Computed values

| Crystal | Symmetry | Case | Method | Computed electronic band gap [eV] | expt. |
|---|---|---|---|---|---|
| BPO4 | Cc | - | DFT-HSE06 | 9.16 | - |
| MgCN2 | R-3m | no spin | r2SCAN+rVV10 | 4.24 | - |
| MoTcCl7 | C2/m | - | r2SCAN+rVV10 | 1.35 | - |
| KCu2VSe4 | Ama2 | - | DFT-HSE06 | 1.71 | - |
| TiNb2Ni9 | Pmmn | - | DFT-r2SCAN | 0.00 | - |
| KMoReO6 | F-43m | - | DFT-r2SCAN | 0.00 | - |
| BeCN2 | I-4m2 | - | DFT-HSE06 | 5.02 | - |
| KHgSb | P63/mmc | - | HSEsol | 0.00 | band gap 0.2 eV (roughly, an indirect gap, at 10 K, by angle-resolved photoemission, on a single crystal) |